ordered InAs0.25Sb0.75 in P-43m / PET-OMat-S (machine-learned potential) / bulk modulus B: 37 GPa
In5GaP5Sb in P3m1 / PET-MAD-S 1.6 (machine-learned potential) / bulk modulus B: 62 GPa
cubic perovskite BaZrO3 / PBEsol / bulk modulus B: 163 GPa
PtPd2NiSi4 in Pm / SevenNet-l3i5 (machine-learned potential) / bulk modulus B: 151 GPa
rock-salt TiN in Fm-3m / PBEsol / bulk modulus B: 302 GPa [experimental value: bulk modulus = 325 GPa (cubic)]
SnPtTe4 in P3m1 / PBE+D3(BJ) / bulk modulus B: 49 GPa
ZrSiSe in P4/nmm / r²SCAN / bulk modulus B: 77 GPa [experimental value: bulk modulus = 80 GPa (tetragonal P4/nmm, 298 K, Birch-Murnaghan fit, B0' = 16, high-pressure synchrotron XRD)]
LiYTe2 in R-3m / PET-OMat-S (machine-learned potential) / bulk modulus B: 32 GPa
face-centered cubic Ir / r²SCAN / bulk modulus B: 379 GPa [experimental value: bulk modulus = 339 GPa (fcc, high-pressure powder XRD)]
Ni2AsBr in P-4m2 / MACE-MPA-0 (machine-learned potential) / bulk modulus B: 47 GPa
CsSe2O6 in Fd-3m / PBE / bulk modulus B: 109 GPa
NaCl-type SnS / LDA / bulk modulus B: 65 GPa [experimental value: SnS (Pnma): bulk modulus = 38.68 GPa (polycrystal, 97% dense, ultrasonic speeds)]
Al3PNSb in Imm2 / MACE-MPA-0 (machine-learned potential) (remark: doubtful: it relaxed to a cell whose proportions differ from the given one's by over 8%) / bulk modulus B: 93 GPa
Na2MnFeF6 in C2/m / CHGNet 0.3.0 (machine-learned potential) (remark: not the ground state) / bulk modulus B: 44 GPa
ordered In0.4Ga0.6P in C2 / PET-MAD-S 1.6+D3(BJ) (machine-learned potential) / bulk modulus B: 75 GPa
In4GaAlP6 in P3m1 / PET-OMAD-S (machine-learned potential) / bulk modulus B: 70 GPa